First-principles data

BIn$_{2}$Sb$_{3}$ (P$\bar{3}$m1, no. 164) | PBEsol | volume per atom 23 Å³ per atom
CuRh (P$\bar{6}$m2, no. 187) | PBEsol | volume per atom 13 Å³ per atom
Al$_{2}$B$_{4}$N$_{5}$P (Cm, no. 8) | rev-vdW-DF2 | volume per atom 10 Å³ per atom
ScInO3 (R3c) | rSCAN | volume per atom 12 Å³ per atom
hexagonal Si$_{2}$W (P6$_{2}$22, no. 180), (0001) in-plane biaxial strain of -2.4% | PET-OMat-S (machine-learned potential) | volume per atom 13 Å³ per atom; vs measured: unstrained Si2W (I4/mmm): volume 13.48 Å³/atom (diffraction)
SrCu2N2 (P2/m), -0.75% biaxial strain in the (010) plane | SevenNet-0 (machine-learned potential) | volume per atom 14 Å³ per atom
NbSnS4 (P-3m1) | r2SCAN+rVV10 | volume per atom 21 Å³ per atom
TiSnN2 (R-3m), at 7.5 GPa | r2SCAN+rVV10 | volume per atom 12 Å³ per atom
C$_{4}$ScTi$_{3}$ (Cmmm, no. 65) | MACE-MPA-0 (machine-learned potential) | volume per atom 11 Å³ per atom
Ge$_{5}$N$_{8}$Si (Pm, no. 6) | PET-MAD-S 1.6 (machine-learned potential) | volume per atom 12 Å³ per atom
rock-salt CZr, under an applied pressure of 15 GPa | LDA | volume per atom 12 Å³ per atom; vs measured: CZr (Fm-3m) at ambient pressure: volume 12.98 Å³/atom (298 K, diffraction)
beta-tin Si (I41/amd) | r2SCAN | volume per atom 15 Å³ per atom; vs measured: Si (Fd-3m): volume 20.02 Å³/atom (298 K, diffraction)
Fe$_{4}$Si$_{4}$Zn$_{13}$ (F$\bar{4}$3m, no. 216) | PBE | volume per atom 15 Å³ per atom
Au$_{2}$Bi (P6$_{3}$/mmc, no. 194), under an applied pressure of 0.5 GPa | SevenNet-0 (machine-learned potential) | volume per atom 22 Å³ per atom; vs measured: Au2Bi (Fd-3m) at ambient pressure: volume 20.87 Å³/atom (diffraction)
C$_{7}$GePb$_{2}$Si$_{6}$ (P3m1, no. 156) | rev-vdW-DF2 | volume per atom 14 Å³ per atom
GaInS$_{2}$ (P$\bar{6}$m2, no. 187), under an applied pressure of 1 GPa | LDA | volume per atom 22 Å³ per atom